compound, space group, case, observed, theory, volume [Å³/atom]
TiTa2N3, "P-6m2, hexagonal", under 4 GPa, -, PET-OMAD-S (machine-learned potential), 10.1
MoW3Si8, "C2/m, monoclinic", under 10 GPa, -, GGA-PBEsol, 12.9
MnCuTlN2, "P-4m2, tetragonal", -, -, BLYP, 17.7
TiTa3C4, "Pm-3m, cubic", -, -, rSCAN, 10.9
Al2Ga6P7As, "P3m1, trigonal", +0.75% (0001) biaxial strain, -, PET-OMat-S (machine-learned potential), 21.5
Na6SbAsO8, "P23, cubic", -, -, SCAN, 14.1
MoWO5, "I4mm, tetragonal", -, -, GGA-PBEsol, 17.6
CdAs2O6, P-31m, -0.75% biaxial strain in the (0001) plane, "unstrained CdAs2O6 (P-31m): volume 10.91 Å³/atom (293 K, diffraction)", GGA-PBEsol, 11.1
tetragonal TiSrO3, -, -1.2% (001) biaxial strain, unstrained TiSrO3 (I4/mcm): volume 11.84 Å³/atom (diffraction), PET-OMat-S (machine-learned potential), 12.0
CuAgNi4Sb2, "Pm, monoclinic", -, -, PET-OMat-S (machine-learned potential), 14.4
B2 AuTi, -, -, volume 17.23 Å³/atom (diffraction), GGA-PBEsol, 16.8
Ge5Si2C, "P3m1, trigonal", -, -, GGA-PBEsol, 19.1
CuAgN, "P-6m2, hexagonal", -, -, GGA-PBEsol, 13.2
WHf3Si2, "C2, monoclinic", -, -, LAK, 17.7
FeNaAs, "P4/nmm, tetragonal", -2.4% (001) biaxial strain, -, GGA-PBEsol, 16.7
Fe2Zr2AsI, "R3m, rhombohedral", -, -, GGA-PBE, 17.9
Mo5WN6, "C2/m, monoclinic", -2% strain applied along the [010] axis, -, PET-OMAD-S (machine-learned potential), 9.7
Sr2ZrSnO6, P4/mcc, -, -, rigid-ion Morse (force field), 13.8
AlGaSc2O6, "P-6m2, hexagonal", -, -, PW91, 11.0
CrY2SbO7, "Imma, orthorhombic", -, -, PBE+U, 12.4
Ag, "Fm-3m, cubic", -, "volume 17.05 Å³/atom (293 K, diffraction)", LDA, 16.2
Ta3VN4O4, Cm, -, -, rSCAN, 13.0
Nb5N6, "P63/mcm, hexagonal", -1.5% (11-20) biaxial strain, unstrained Nb5N6 (P63/mcm): volume 11.02 Å³/atom (diffraction), PET-OMat-S (machine-learned potential), 11.2
Zn2Ti, "P63/mmc, hexagonal", -, volume 15.19 Å³/atom (diffraction), PET-OMat-S (machine-learned potential), 15.2
CrWB8, "C2/m, monoclinic", +1.2% (001) biaxial strain, -, GGA-PBE, 8.2
Cu2Ca3O4Cl2, "I4/mmm, tetragonal", -2.4% strain applied along the [001] axis, -, GGA-PBEsol, 13.8
Re2YSiC, "Cmcm, orthorhombic", +0.5% strain applied along the [001] axis, -, r²SCAN, 15.6
Al, "Fm-3m, cubic", -, volume 16.60 Å³/atom (diffraction), GGA-PBEsol, 16.2
WZnF6, "R-3, rhombohedral", -, -, PW91, 14.2
Ge2SiC, "P3m1, trigonal", -, -, rev-vdW-DF2, 16.5
Zn3MgO4, "Pm, monoclinic", -, -, rigid-ion Morse (force field), 11.7
Si2GeSn, "P3m1, trigonal", +1.5% strain applied along the [11-20] axis, -, LDA, 23.7